Calculated properties

CuSbPCl [P3m1] was studied in LAK, where its computed direct band gap equals 1.092 eV.
the (111) cuprite-type argentous oxide surface (11.1 Å thick film) was studied in LDA, where its computed direct band gap equals 0.291 eV. Measurements on bulk Ag2O (Pn-3m) find a band gap of 1.2 eV (approximate value).
Within PBEsol, the (11-20) surface of TiSi3C4 [P3m1] (7.8 Å film) is found to have a computed direct band gap of 0.763 eV.
Within PBE0@PBE, a two-dimensional (2D) nanosheet of Sb2Se2Te [R3m] (3 monolayers) is found to have a computed direct band gap of 0.653 eV.
Within LDA, the (11-20) GeSi2C2Sn surface [P3m1] (3.5 Å thick film) is found to have a computed direct band gap of 0.949 eV.
Within HSE06+D3(BJ), the (001) rock salt lithium fluoride surface (5.9 Å thick film) is found to have a computed direct band gap of 8.521 eV. When bulk LiF (rock salt, Fm-3m) is measured, the band gap is 13.7 eV (mostly low-temperature values).
the (11-20) CuPt-type InAlP2 surface (4.1 Å thick film) was studied in HSE06@PBE, where its computed direct band gap equals 2.896 eV. In the lab, Al0.5In0.5P (alloy, F-43m) shows a smallest direct gap of 2.69 eV (film, 5 K).
the (001) α-cristobalite-like carbon dioxide surface (12.7 Å thick film) was studied in LDA, where its computed direct band gap equals 5.676 eV.
the (010) SrCaZn4P4 surface [C2/m] (8.0 Å thick film) was studied in r2SCAN, where its computed direct band gap equals 1.688 eV.
Within PBE+D3(BJ), 2H-stannic sulfide is found to have a computed direct band gap of 1.738 eV. As measured, it has a smallest direct gap of 2.88 eV (optical measurement).
The (11-20) surface of Ca2NCl [R-3m] (10.9 Å film) was studied in HSE06@PBE, where its computed direct band gap equals 2.247 eV.
the (100) GaAlTeO6 surface [P-42_1m] (9.1 Å thick film) was studied in PBE, where its computed direct band gap equals 1.153 eV.
the (110) CsCl-type muriate of potash surface (15.9 Å thick film) was studied in r2SCAN+D4, where its computed direct band gap equals 5.139 eV. Experimentally, bulk KCl (Fm-3m) has a band gap of 8.4 eV (direct).
Within PBEsol, a (100) surface slab of aluminium oxide (ca. 12 Å thick, outermost aluminum exchanged for indium) is found to have a computed direct band gap of 3.120 eV.
Within WC, a (100) surface slab of In2AlN3 (around 10 Å in thickness, indices relative to the ordered structure's axes, outermost In exchanged for Ga) is found to have a computed direct band gap of 1.099 eV.
the (110) zinc blende aluminium arsenide surface (6.1 Å thick film) was studied in HSE06+D3(BJ), where its computed direct band gap equals 1.190 eV. Measurements on bulk AlAs (F-43m) find a smallest direct gap of 3.13 eV (Γ point).